Computed values

| crystal | symmetry | system | experimental value | functional | volume [Å^3/atom] |
|---|---|---|---|---|---|
| Ge₃Si₃N₈ | P-6 | -2% biaxial strain in the (0001) plane | - | DFT (PBE) | 11.3 |
| Cu₂Mg | Fd-3m | at 15 GPa | Cu2Mg (Fd-3m) at ambient pressure: volume = 14.42 Å³/atom (diffraction) | DFT (PBE) | 13.0 |
| wurtzite SiGe | P63mc | +3.6% biaxial strain in the (0001) plane | - | DFT-LDA | 21.9 |
| WO₂F₂ | Pmc2₁ | -2% biaxial strain in the (100) plane | - | rev-vdW-DF2 | 18.9 |
| AlCuAgPt | Pmmm | -1% uniaxial strain along [010] | - | MACE-MPA-0 (machine-learned potential) | 14.6 |
| Mo₃Ta₅ | R32 | - | - | PET-OMat-S (machine-learned potential) | 17.6 |
| WTaN₂ | Pmm2 | - | - | DFT (PBE) | 10.6 |
| TiLa₂O₅ | Pnma | -2% biaxial strain in the (010) plane | unstrained TiLa2O5 (Pnma): volume = 15.47 Å³/atom (diffraction) | DFT (PBEsol) | 14.8 |